[GGA-PBEsol] Si2N2O (Cmc21), at 4 GPa: electron effective mass = 0.46 m_e
[GLLB-SC] trigonal ZnSiN2 (P3m1, #156), +2% biaxial strain parallel to (10-10): electron effective mass = 0.25 m_e
[LAK] Na2O (Fm-3m), -3% uniaxial strain along [001], other dimensions held: electron effective mass = 0.37 m_e
[rSCAN] cubic ZnSe: electron effective mass = 0.12 m_e [expt.: electron mass 0.134 m_e]
[MS2] cristobalite-type BAsO4: electron effective mass = 0.66 m_e
[TPSS] GaBNP (P3m1), +1.2% biaxial strain in the (0001) plane: electron effective mass = 0.22 m_e
[GGA-PBEsol] cubic perovskite CsSrCl3: electron effective mass = 0.41 m_e
[GGA-PBEsol] tetragonal Cd2ZnSeTe2 (I-4m2, #119): electron effective mass = 0.06 m_e
[GGA-PBEsol] tetragonal Ga2AlP2N (I-4m2, #119): electron effective mass = 0.15 m_e
[GGA-PBEsol] B4PN3 (P-43m): electron effective mass = 0.35 m_e
[r2SCAN+D4] K3Na5S4 (P-43m): electron effective mass = 0.34 m_e
[GGA-PBEsol] spinel MgRh2O4: electron effective mass = 0.57 m_e
[WC] Ca2PBr (R-3m): electron effective mass = 0.45 m_e
[GGA-PBEsol] orthorhombic InI (Cmcm, #63): electron effective mass = 0.18 m_e
[r2SCAN+rVV10] NaTlS2 (R-3m): electron effective mass = 0.40 m_e
[rSCAN] zincblende CdSe: electron effective mass = 0.09 m_e [expt.: CdSe (F-43m): electron mass 0.119 m_e (film, doped, 10.5 nm, 4.2 K, cyclotron resonance)]